Simulation summary

## ZnCdGaSc3O8 in R3m
r2SCAN+D3(BJ) results
CBM effective mass: 0.34 m₀

## 4H-zinc sulfide in P6_3mc
PBEsol results
volume: 19 Å3/atom
measured: volume = 19.81 Å³/atom (4-layer polytype, diffraction)

## ordered In0.375Ga0.625Se, nanosheet, ε_biax = +2% in plane
PBE results
CBM depth below vacuum: 4.1 eV

## TlGaTeSe in Ama2
PBE results
remark: doubtful: it includes the strain energy of another functional's geometry
ΔE vs. Ima2 order: -1.705 meV atom⁻¹

## ZrWGe2Si2 in C2
RPBE results
remark: doubtful: it includes the strain energy of another functional's geometry
ΔHf: -0.2 eV/atom

## Si3GeSn2 in Imm2, -1% uniaxial strain along [010]
PET-OMat-S (machine-learned potential) results
volume: 26 Å3/atom

## HgGaSeTe in C2, keeping the InGaSeTe lattice
PBE results
calculated band gap Eg: 0.7 eV

## ordered AlSe0.75S0.25 in P3m1
PBE+D3(BJ) results
density: 3.295 g/cm³
average nearest-neighbour interatomic distance: 2.420 Å
unit-cell edge length a: 3.687 Å
mean Al-site bond distance (CN = 4): 2.456 Å

## antifluorite magnesium stannide
PET-OMat-S (machine-learned potential) results
remark: without LO-TO splitting
highest-frequency Γ mode without LO–TO splitting: 205 cm^-1
measured: highest zone-centre phonon = 221 cm⁻¹ (antifluorite, ceramic, 300 K, Raman spectroscopy)

## Pb2SnTiO6 in P4/mmm
r2SCANh results
calculated band gap Eg: 2.9 eV

## ordered In0.25Ga0.75Se in P3m1
PET-MAD-S 1.6+D3(BJ) (machine-learned potential) results
elastic tensor component C44: 9.47 GPa
Voigt-Reuss-Hill Poisson ratio ν_VRH: 0.257

## Cu6GaPb in Pmm2, uniaxially strained by -1% along [100]
optB88-vdW results
volume: 14 Å3/atom

## W2MoO9 in P-3m1, +1.2% equibiaxial strain in (0001)
PBE results
elastic strain energy: 3.249 meV atom⁻¹
⟨σ∥⟩ (tension positive): 3.389 GPa

## BaSrF4 in P4/nmm
PET-MAD-S 1.6 (machine-learned potential) results
ΔHf: -4.2 eV/atom

## HfTaC2 in R3m, keeping the TiTaC2 lattice
PBE results
average nearest-neighbour interatomic distance: 2.033 Å
mean Hf-site bond distance (CN = 4): 2.112 Å

## BaSrHfTiO6 in F-43m
PBEsol results
volume: 13 Å3/atom

## W4Se7Te in P3m1, -3.6% biaxial strain in the (0001) plane, other dimensions held
HSE06@PBE results
calculated band gap Eg: 1.1 eV

## RuCo2NiSi8 in R3m, uniaxially strained by -1% along [0001]
GFN1-xTB (tight binding) results
volume: 15 Å3/atom

## LiPdCd2 in Fm-3m, at 5 GPa
PBEsol results
DOS within ~0.2 eV of EF: 0.309 states/eV per atom
average Fermi velocity: 11.16 10⁵ m/s
Hill-averaged shear modulus GH: 30.10 GPa
modulus of elasticity (Hill average): 82.93 GPa
elastic tensor component C11: 123.3 GPa
elastic tensor component C12: 107.5 GPa

## In5AlN6 in R3, -3.6% equibiaxial strain in (0001)
HSE06@PBE results
calculated band gap Eg: 1.1 eV

## B3NAsSb in P3m1
PBEsol results
ΔHf: 0.4 eV/atom

## WMoN2 in Pmm2, -3.6% uniaxial strain along [001]
LDA (VWN) results
DOS within ~0.2 eV of EF: 0.499 states/eV per atom
average Fermi velocity: 5.661 10⁵ m/s

## BiSbSTe2 in Pm, +0.75% equibiaxial strain in (001)
CHGNet 0.3.0 (machine-learned potential) results
remark: doubtful: it relaxed to a cell whose proportions differ from the given one's by over 8%
elastic strain energy: 0.219 meV atom⁻¹
⟨σ∥⟩ (tension positive): 0.132 GPa

## Cs2LiIrC6N6 in Fm-3m, +2.4% biaxial strain in the (001) plane
PBEsol results
volume: 20 Å3/atom
measured: unstrained Cs2LiIrC6N6 (Fm-3m): volume = 19.25 Å³/atom (diffraction)